Simulation summary

| Formula | Space group | Case | observed | Functional | Remark | Result |
|---|---|---|---|---|---|---|
| Zr5Ga4 | P63/mcm | - | - | r2SCAN | - | maximum local magnetic moment 0.22 Bohr magnetons; saturation magnetization 0.00 T; magnitude of the spin polarisation P at the Fermi energy 0.00 %; FM stabilisation energy against the most favourable competing order -7 meV per magnetic atom |
| Bi6O12Pu | R-3 | pH: 7 | - | a Pourbaix diagram (r2SCAN, with tabulated energies of ions and oxides) | - | ΔG_pbx (pH 7, 1.23 V) 0.03 eV atom⁻¹; dissolved plus gaseous atom fraction on an O- and H-free basis (pH = 7, E = 1.23 V) 0.00 %; V(O-containing solid products)/V(parent) at pH 7, E = 1.23 V 1.0 |
| CHf2N(10-14) | R-3m | - | - | r2SCAN | on (10−14), next to C and Hf | energy barrier for dissociating gaseous N2 on the surface (r²SCAN) 1.80 eV; energy of dissociatively adsorbed N2 with adjacent fragments, using the r²SCAN functional 0.07 eV |
| BeCdGe2P4 | I-42m | - | - | r2SCAN | - | G 52 GPa; Young's modulus 129 GPa |
| As5Ba8Cl | I-4 | - | - | r2SCAN+rVV10 | - | calculated density 5.15 g/cc; energy relative to competing phases -35 meV atom⁻¹; crystal binding energy relative to isolated atoms 4.04 eV atom⁻¹ |
| Ba4CaCr4Cu2F28 | C2 | - | - | r2SCAN+U | - | ΔHf -3.27 eV atom⁻¹ |
| Be8FeGe3P16Si4 | I-4 | - | - | r2SCAN | - | calculated density 2.91 g/cc; energy relative to competing phases 58 meV atom⁻¹; crystal binding energy relative to isolated atoms 4.08 eV atom⁻¹; D(EF) 0.06 per eV per atom |
| LiN2P | I-42d | - | - | HSE06+D3 | - | magnetization M 0.00 μB/atom |
| Mg2S3Zn(010) | Cc | - | - | r2SCAN | - | electron affinity χ from a semilocal functional 3.10 eV; semi-local DFT ionization potential (IP) 6.66 eV |
| Cu2ZnZr3(100) | Fd-3m | - | - | r2SCAN | - | E_surf 1.83 J/m^2 |
| tantalum(III) nitride | P-62m | - | - | r2SCAN | - | surface energy γ of the lowest-energy face in its most stable termination at the nitrogen-rich limit 2.29 J/m^2; WF of the most easily formed facet in its most stable termination at the nitrogen-rich chemical potential limit 4.76 eV |
| B4Ir4Y | P4_2/n | - | - | r2SCAN | - | ΔHf -0.62 eV atom⁻¹ |
| Bi2SSb2Te2 | R-3m | - | - | r2SCAN+D4 | - | calculated density 7.12 g/cc; D(EF) 0.015 per eV per atom |
| AgCu | P4/mmm | - | - | r2SCAN | - | magnetization M 0.00 μB/atom |
| As3Ga5Se3 | Pmm2 | - | Ga2.5As1.5Se1.5 (alloy, sphalerite, F-43m): band gap 1.6 eV (conductivity and Hall vs temperature) | HSE06 | - | calculated smallest direct band-gap energy Eg,dir 1.41 eV; calculated electronic band gap Eg with SOC included 1.38 eV |
| AlHf(210) | Pnma | - | - | r2SCAN | - | E_surf 1.75 J/m^2 |
| Cr2Se4Ti | C2/m | - | - | r2SCAN | - | calculated density 5.46 g/cc; energy relative to competing phases -3 meV atom⁻¹; crystal binding energy relative to isolated atoms 4.12 eV atom⁻¹; D(EF) 0.11 per eV per atom |
| AsBePSi | Cc | carriers: electrons | - | HSE06 | - | HSE06 electron effective mass along the lightest direction 0.31 m_e; me* (HSE06, heaviest direction) 0.41 m_e; assured electron density-of-states effective mass (HSE06) 0.43 m_e; HSE06 conduction-band complexity factor 4.4; assured electron Fermi-surface complexity factor Nv*K* at the HSE06 level 1.6; minimum vertical separation between the two lowest conduction bands near the CBM (HSE06) 0.00 eV |
| chalcopyrite magnesium silicon arsenide | - | - | - | RPBE | +0.22 eV on another face | ΔE_ads(CH3) at the RPBE level 0.52 eV |
| Ba5Ga6O14 | Cmc2_1 | - | - | DD-RSH-CAM with spin-orbit coupling | - | offset of the lowest direct gap above the band gap calculated with DD-RSH-CAM 0.10 eV |
| CaFeLaO6Sn | Pc | - | - | r2SCAN+U | - | G 81 GPa; Young's modulus 211 GPa |
| GdRuIn5 | P4/mmm | (001) surface | - | RPBE | - | E_ads(H) from RPBE 0.12 eV; ΔE_ads(OH) at the RPBE level -1.17 eV; RPBE adsorption energy difference ΔE_H − ΔE_OH 1.29 eV |
| monoclinic iron monogermanide(100) | - | - | - | r2SCAN | - | E_surf 1.22 J/m^2 |
| Lu7O32VY8(110) | Cm | - | - | r2SCAN | may be polar | E_surf 0.93 J/m^2 |
| zircon-type yttrium orthoarsenate | I4_1/amd | - | - | HSE06, of the electrons alone, at long wavelengths | - | optical anisotropy Δn 0.113; optical index n 1.787 |
| Se4TaTi | P2/m | - | - | optB86b-vdW | - | magnetization M 0.00 μB/atom |
| Ga2O6Sr3(10-10) | R-3m | - | - | r2SCAN | perhaps lowered by a distortion | E_surf 1.00 J/m^2 |
| AgGePr | P6_3mc | - | - | r2SCAN | - | cell volume per atom 23.2 Å^3/atom |
| O9Sc2Ti4 | P-3c1 | - | - | r2SCAN | - | ΔHf -3.34 eV atom⁻¹ |
| NPd2Zr4(211) | Fd-3m | - | - | r2SCAN | - | E_surf 2.03 J/m^2 |
| Mo4V4W3 | C2/m | - | - | r2SCAN | - | calculated band gap 0.00 eV |
| In4O9Sc2 | P-3c1 | - | - | PBEsol | - | G 67 GPa; Young's modulus 178 GPa |